Computed values

Compound, Space group, System, Method, Remark, Result, measured
HfMn₆Sn₆, P6/mmm, uniaxial strain ε = +0.75% along [0001], PBEsol, -, lattice parameter a 5.308 angstrom; unit cell dimension c 8.880 angstrom; density 9.352 g/cm³; mean nearest-neighbour (NN) spacing 2.701 angstrom; shortest Mn nearest-neighbour distance 2.654 angstrom; maximum first-shell Mn–neighbour separation r_max 2.749 angstrom, "unstrained HfMn6Sn6 (P6/mmm): a = 5.449, c = 8.977 Å (300 K, neutron powder diffraction)"
Li₈HfO₆, R3̄, -, GLLB-SC, -, average electron effective mass 0.67 m0, -
LiZn₃SbO₆, R3̄c, -, PBEsol, doubtful, orientationally averaged effective hole mass (harmonic average) 1.753 m0, -
ordered Hf₀.₅Zr₀.₅Br₄, P2, -, PBE+D3(BJ), -, formation energy from the elements -1.63 eV/atom, -
Ta₅SbAs₃, Cm, +1% (001) biaxial strain, PBEsol, -, volume per atom 18.8 Å^3/atom, -
LaZn₅, P6/mmm, -, optB88-vdW, -, mean density of states in a window of roughly ±0.2 eV centred on EF 0.385 states/eV per atom, -
KGaSe₂, I4̄2d, -, PBEsol, -, low-frequency dielectric constant 11.1, -
EuAlO₂Br, C2/m, -, PBE+U, -, highest spin magnetic moment among all atomic sites 6.740 μ_B, -
FeAlO3, R-3, -, PBE, -, volume per atom 9.6 Å^3/atom, "FeAlO3 (Pna21): volume 9.85 Å³/atom (298 K, diffraction)"
WAg, Pm3̄m, -, PET-OMat-S (machine-learned potential), -, volume per atom 16.6 Å^3/atom, -
CdAs2SnS6, -, "sheet, on the lattice of CdP2SnS6", PBE, -, calculated lowest direct band-gap energy E_dir 1.406 eV, -
LaIrGe₃, I4mm, under 4 GPa pressure, MACE-MPA-0 (machine-learned potential), -, lowest optical phonon frequency at Γ (imaginary shown as negative) 88.26 cm^-1, -
Hf₃Ta₂, P3m1, -, PBEsol, -, volume per atom 20.1 Å^3/atom, -
PbTiO₃, Pm3̄m, at the lattice parameters of PbHfO₃, GW (G0W0@PBE), -, calculated band gap Eg 2.64 eV, -
Ge₂SbAlS₅, -, "two-dimensional (2D) nanosheet, biaxially strained in plane by +1.6%", PBEsol, doubtful, E_vac − E_VBM 5.07 eV, -
orthorhombic CaHfO3, Pnma, +0.5% biaxial strain in the (100) plane, LDA, -, volume per atom 12.2 Å^3/atom, -
gamma-GaSe, -, "(0001) biaxial strain, ε∥ = +2%, ε⊥ = 0", PBE+D3(BJ), -, orientationally averaged effective hole mass (harmonic average) 0.149 m0; E_strain 6.293 meV atom⁻¹; half-trace of the in-plane stress tensor (compression negative) 2.127 GPa, "GaSe (phase not stated): hole mass 0.5 m_e (density-of-states, approximate value, p-type, Hall constant)"
CoCuAl, F4̄3m, -, PBEsol, doubtful, mean density of states in a window of roughly ±0.2 eV centred on EF 0.981 states/eV per atom; highest spin magnetic moment among all atomic sites 0.644 μ_B, -
ordered Si₀.₅Sn₀.₅, F4̄3m, -, rev-vdW-DF2, without LO-TO splitting, top zone-centre optical mode 333 cm^-1, -
CdZnSSe, Pmm2, under 1 GPa pressure, PET-MAD-S 1.6 (machine-learned potential), -, volume per atom 23.5 Å^3/atom, -
BiSeCl, Pnma, -, PBE0@PBE, -, calculated band gap Eg 2.90 eV, -
ReMoO6, P4mm, -, vdW-DF2, -, C33 180.3 GPa; C44 55.33 GPa; Poisson's ratio from the Hill-averaged bulk and shear moduli 0.283; longitudinal wave velocity of the polycrystalline aggregate 7.083 km/s; polycrystalline shear wave velocity 3.895 km/s; θD from the mean sound velocity 530.9 K, -
FeCoNi, Imm2, +2% (001) biaxial strain, PBE, -, maximum first-shell Fe–neighbour separation r_max 2.550 angstrom; out-of-plane strain normal to (001) -1.277 %, -
NiAs-type CrTe, P63/mmc, -, LDA, -, magnetic moment 1.92 μB/atom, "saturation moment per atom 1.2 μB (hexagonal pyrrhotite structure, 0 K)"
PbAl₂ZrO₆, I4̄2m, under 10 GPa pressure, PBE, -, volume per atom 10.1 Å^3/atom, -
AgCdVO4, Pnma, -1.2% uniaxial strain along [001], PBE+U, -, average electron effective mass 0.93 m0, -
InAlN2, I-42d, +1.2% biaxial strain in the (001) plane, PBEsol, -, volume per atom 12.8 Å^3/atom, -
trigonal Te, -, -, PBEsol, doubtful, Hill shear modulus 23.52 GPa; E_VRH 58.11 GPa; C11 53.90 GPa; C12 13.10 GPa; C13 33.72 GPa; C33 88.43 GPa, "shear modulus 16 GPa (trigonal), Young's modulus 41.2 GPa (A8), C11 32.7 GPa (trigonal, single crystal), C12 9.1 GPa (single crystal), C13 25 GPa (single crystal, 295 K, sound velocity), C33 71.7 GPa (trigonal, single crystal, 298 K)"
Zn₃InGaO₆, R3m, -, LDA, -, orientationally averaged effective hole mass (harmonic average) 0.836 m0, -
MoN, P6̄2m, -, PW91, -, formation energy from the elements -0.48 eV/atom, MoN (phase not stated): formation enthalpy -70 kJ/mol
Ta₂Nb₂AsBi₃, C2, -, LDA, -, volume per atom 20.7 Å^3/atom, -
MoRe, Pm3̄m, -, PET-OMAD-S (machine-learned potential), -, Hill shear modulus 89.14 GPa; E_VRH 244.0 GPa; relative energy vs. the Cmm2 polymorph -28.83 meV atom⁻¹; Poisson's ratio from the Hill-averaged bulk and shear moduli 0.369; longitudinal wave velocity of the polycrystalline aggregate 5.239 km/s; polycrystalline shear wave velocity 2.389 km/s, -